PBEsol gives TaVO5 [P21/m, #11] a ΔHf of -2.61 eV per atom. PET-OMAD-S (machine-learned potential) predicts that ordered CuSe0.5S1.5 [Pm, #6] has a ΔHf of -0.16 eV per atom. PBEsol gives SiGe [C2/m] a ΔHf of 0.02 eV per atom. MACE-MPA-0+D3(BJ) (machine-learned potential) predicts that YGaInN3 [Cm, #8] has a ΔHf of -0.72 eV per atom. optB88-vdW predicts that an isolated sheet of SnSSe [Cm, #8] (1 layer) (remark: doubtful: it includes the strain energy of another functional's geometry) has a ΔHf of -0.35 eV per atom. PET-OMat-S (machine-learned potential) gives ordered In0.8Ga0.2P [Imm2, #44] a ΔHf of -0.26 eV per atom. LDA predicts that HfMn3Fe3Si6 [P2, #3] (remark: not the ground state; doubtful: it includes the strain energy of another functional's geometry) has a ΔHf of -0.58 eV per atom. LDA predicts that a sheet of MoSeS [C2/m] (1 layer) has a ΔHf of -0.84 eV per atom. PET-OMat-S+D3(BJ) (machine-learned potential) predicts that Hg4TeSe3 [P-43m] has a ΔHf of -0.13 eV per atom. PBEsol predicts that HfPb2Si3N8 [C2, #5] (remark: doubtful) has a ΔHf of -0.46 eV per atom. PBE gives Ge3Si11 [Imm2] (remark: doubtful: it includes the strain energy of another functional's geometry) a ΔHf of 0.02 eV per atom. vdW-DF-cx predicts that Mn2P2As3Br3 [P31m, #157] (remark: doubtful: it includes the strain energy of another functional's geometry) has a ΔHf of -0.23 eV per atom. PBE predicts that Sc5AlN6 [C2/m, #12] (remark: doubtful: it includes the strain energy of another functional's geometry) has a ΔHf of -1.81 eV per atom. PBE gives ordered Al0.5In0.5GaZnO4 [C2/m, #12] a ΔHf of -1.91 eV per atom. LDA predicts that an isolated sheet of ordered W0.5Mo0.5SSe [Pm, #6] (1 layer) (remark: doubtful: it includes the strain energy of another functional's geometry) has a ΔHf of -0.83 eV per atom. PBE predicts that In3AsP2 [P4mm, #99] has a ΔHf of -0.01 eV per atom. MACE-MPA-0 (machine-learned potential) predicts that EuPbS2 [R-3m, #166] has a ΔHf of -1.33 eV per atom. PBEsol predicts that InAlO3 [Cm, #8] has a ΔHf of -2.25 eV per atom. PBE gives Hf2VRe3 [P63/mmc] a ΔHf of -0.42 eV per atom. SevenNet-l3i5+D3(BJ) (machine-learned potential) gives HfO2 [Pbca, #61] a ΔHf of -3.62 eV per atom. Experimentally, HfO2 (monoclinic, P21/c) has a formation enthalpy of -1113 kJ/mol, or -3.845 eV/atom (298 K). optB88-vdW predicts that MnP-type PtSi (remark: doubtful: it includes the strain energy of another functional's geometry) has a ΔHf of -0.58 eV per atom. In experiments on PtSi (Pnma), the formation enthalpy is -120 kJ/mol (298.15 K). LDA gives an isolated sheet of ordered Hf0.5Zr0.5SnS4 [Pm, #6] (1 layer) (remark: doubtful: it includes the strain energy of another functional's geometry) a ΔHf of -1.03 eV per atom. PBEsol gives ordered Nb0.5Ta0.5VSe4 [P-1, #2] a ΔHf of -0.64 eV per atom. SevenNet-0 (machine-learned potential) predicts that PtNiGe2 [P21/m] has a ΔHf of -0.42 eV per atom. revTPSS gives γ-LiAlO2 (remark: doubtful: it includes the strain energy of another functional's geometry) a ΔHf of -2.75 eV per atom. In experiments on LiAlO2 (P41212), the formation enthalpy is -1190 kJ/mol (298 K, Kubaschewski's thermochemical tables). r2SCAN predicts that SnSi5C6 [Pm] has a ΔHf of -0.10 eV per atom. PBE+D3(BJ) gives In2AlPSb2 [Cm, #8] (remark: doubtful: it includes the strain energy of another functional's geometry) a ΔHf of -0.11 eV per atom. r²SCAN+D3(BJ)-ATM predicts that ordered GaTe0.5Se0.5 [R3m, #160] has a ΔHf of -0.52 eV per atom. PBEsol gives ordered Sn0.25Ge0.5Si0.25 [I212121, #24] a ΔHf of 0.06 eV per atom. PBEsol predicts that ordered Hf0.5Zr0.5In [P21/m, #11] has a ΔHf of -0.15 eV per atom. rVV10 gives an isolated sheet of GeBiSbTe4 [R3m, #160] (1 layer) a ΔHf of -0.08 eV per atom. PET-OMat-S (machine-learned potential) gives LaSH [P4/nmm, #129] a ΔHf of -1.59 eV per atom.